DFT results

When K3SbS4 (Cmc21) is calculated with r²SCAN+rVV10, the net magnetization is 0.00 μB per atom.
We ran PBE0 on Ruddlesden–Popper Sr3Ti2O7 (I4/mmm) and found that its theoretical minimum direct band gap is 4.50 eV, its theoretical electronic band gap Eg with SOC included is 4.22 eV, its ρ_calc is 5.09 g cm⁻³ and its decomposition energy (negative if stable) is -2 meV/atom. In experiments on it, the band gap is 3.14 eV (powder, UV-visible diffuse reflectance).